DFT results

formula & space group & case & method & atomic volume [Å³ per atom] & lab value \\
\hline
PdAu$_2$F$_5$ & C2/m & +2% strain applied along the [100] axis & r2SCAN+D3(BJ) & 15.3 & - \\
CdRuNi$_2$C & P4/mmm & +1.5% strain applied along the [100] axis & MACE-MPA-0 (machine-learned potential) & 12.3 & - \\
CsNaCd2Sb2 & P-3m1 & +1.5% uniaxial strain along [1-100] & PBEsol & 31.7 & - \\
Tl$_2$Cu$_2$ZrSe$_4$ & C2/m & (001) biaxial strain, ε = -1% & PET-MAD-S 1.6 (machine-learned potential) & 23.4 & - \\
Cd$_2$Mg$_6$S$_5$Te$_3$ & P3m1 & (0001) biaxial strain, ε = +1% & SevenNet-0 (machine-learned potential) & 28.0 & - \\
KVHFBr$_2$ & Pmmm & - & SevenNet-0 (machine-learned potential) & 22.7 & - \\
CrMn$_3$Ni$_2$ & Amm2 & external pressure of 8 GPa & r2SCAN & 10.2 & - \\
MoRu$_3$NiSi$_7$ & Pmm2 & - & optPBE-vdW & 15.3 & - \\
As2SSe2 & C2/m & - & r2SCAN+D3(BJ) & 23.5 & - \\
Zr$_2$AuGa$_3$ & R$\bar{3}$m & - & SOGGA11 & 18.0 & - \\
Ca$_3$SbBrCl$_2$ & P4/mmm & - & PBEsol & 29.9 & - \\
Ti$_{10}$Si$_6$C & P$\bar{3}$1m & - & PET-OMat-S (machine-learned potential) & 14.6 & - \\
NbWPt$_2$Te$_8$ & Pmm2 & - & rev-vdW-DF2 & 25.7 & - \\
Ti$_6$TlInN$_2$ & P4/mmm & - & r2SCAN & 14.7 & - \\
AlLuO$_3$ & R$\bar{3}$c & - & r2SCAN & 12.8 & - \\
InGa$_6$As$_7$ & R3m & (0001) biaxial strain, ε = -1.6% & PBEsol & 22.9 & - \\
Ag3PO4 & P-43m & - & PBEsol+D3(BJ) & 13.7 & Ag3PO4 (P-43n): volume = 13.68 Å³/atom (diffraction) \\
Cd$_2$Ga$_2$Sn$_3$ & P1 & - & PET-OMAD-S (machine-learned potential) & 23.5 & - \\
HgGaBr$_4$ & P$\bar{1}$ & - & r2SCAN+D3(BJ) & 31.2 & - \\
LiSr2AuO4 & P4/mmm & - & PBEsol & 13.7 & - \\
Ag$_2$HgSnSe$_2$Te$_2$ & C2 & - & PET-OMat-S (machine-learned potential) & 31.9 & - \\
RuMn$_2$Al$_3$ & P4/mmm & - & SevenNet-l3i5 (machine-learned potential) & 13.1 & - \\
TiTaRe2Mo2 & Imm2 & at 5 GPa & r2SCAN & 16.2 & - \\
CrAl & Fd$\bar{3}$m & (110) biaxial strain, ε = +3% & PBEsol & 13.1 & - \\